formula  space group  case  measured  functional  remark  result
rhombohedral Ga4PBiSb2  #160  -  -  DFT-r2SCAN  -  average volume per atom 27.4 Å³/atom
Ni2Cu3Al3  P-62m  -  -  DFT-PBEsol  -  calculated energy band gap 0.00 eV
trigonal Cd3MgSTe3  #156  -  -  DFT-PBEsol  -  directionally averaged hole effective mass (harmonic mean) 0.221 m_e; isotropic shear modulus μ (Hill approximation) 13.01 GPa; Young's modulus E in the Hill approximation 35.42 GPa; elastic stiffness constant C11 60.81 GPa; elastic stiffness constant C12 34.93 GPa
orthorhombic W2Ti  #65  -  -  DFT-r2SCAN  -  average volume per atom 15.8 Å³/atom
Si2N2O  Cmc21  -  -  DFT-r2SCAN  without LO-TO splitting  highest phonon wavenumber at q = 0 (without LO–TO splitting) 1081 cm^-1
orthorhombic Cu2POF5  #44  -  -  DFT-r2SCAN  doubtful: it relaxed to a cell whose proportions differ from the given one's by over 8%  average volume per atom 13.7 Å³/atom
tetragonal Zr2CuHg  #123  -  -  PBEsol+SOC  -  calculated energy band gap 0.00 eV
triclinic CaAg2SiSeS3  #1  -  -  DFT-PBEsol  doubtful  total (electronic + ionic) dielectric constant 16.4
tetragonal ZrTa3Nb4  #123  -  -  PET-OMat-S (machine-learned potential)  -  average volume per atom 18.7 Å³/atom
Heusler NbRu2Al  -  uniaxial strain ε = +0.5% along [111]  -  DFT-r2SCAN  -  D(E) averaged from about 0.2 eV below to about 0.2 eV above E_F 0.045 states/eV per atom; E(ε) − E(0) 0.371 meV atom⁻¹; tension-positive uniaxial stress 1.626 GPa
orthorhombic Y2AlN3  #71  (010) biaxial strain, ε_∥ = +2.4%, ε_⊥ = 0  -  r2SCAN+D3(BJ)-ATM  without LO-TO splitting  highest phonon wavenumber at q = 0 (without LO–TO splitting) 559 cm^-1
Nb3CON  Imm2  -  -  DFT-r2SCAN  -  mean bond length at the O site for 5-fold coordination 2.172 Å
rhombohedral In2PAs  #160  (0001) plane strained biaxially by +1%  -  DFT-PBEsol  -  lowest Γ-point phonon frequency excluding acoustic modes (imaginary reported as negative) 36.72 cm^-1
triclinic CsKSb2SSe3  #1  -  -  DFT (LDA)  -  average volume per atom 33.3 Å³/atom
hexagonal SiGe  #187  -  -  MS2  -  energy difference ΔE with respect to the zincblende phase 2.18 meV atom⁻¹
trigonal AgGaPH  #156  -  -  DFT-r2SCAN  -  formation energy 0.08 eV per atom
rhombohedral Y3ZrCo6Al2  #160  -  -  r2SCAN+rVV10  -  calculated energy band gap 0.00 eV
tetragonal CsBaP  #129  -  -  PET-OMat-S+D3(BJ) (machine-learned potential)  -  formation energy -0.67 eV per atom
monoclinic LaScTa2O8  #5  (100) plane strained biaxially by -1%  -  DFT-r2SCAN  without LO-TO splitting  highest phonon wavenumber at q = 0 (without LO–TO splitting) 812 cm^-1
orthorhombic CoPt2  #71  -  -  PBEsol+SOC  -  net spin moment 0.83 Bohr magnetons per atom
tetragonal LaAgOSe  #129  -  -  MS1  -  average volume per atom 20.0 Å³/atom
double perovskite Ba2ScNbO6  #225  -  a = 8.234 Å (X-ray powder diffraction)  DFT-r2SCAN  -  lattice parameter a 8.238 Å; mass per unit volume 6.042 g/cc; mean nearest-neighbour distance 2.195 Å; mean bond length at the Ba site for 12-fold coordination 2.913 Å
tetragonal Ta2WSi2  #127  -  -  PET-OMAD-S (machine-learned potential)  without LO-TO splitting  highest phonon wavenumber at q = 0 (without LO–TO splitting) 482 cm^-1
rhombohedral Ba2Rh2Zn  #166  (0001) plane strained biaxially by -2.4%  -  PET-OMat-S (machine-learned potential)  -  E(ε) − E(0) 12.16 meV atom⁻¹; average in-plane stress (tensile positive) -2.400 GPa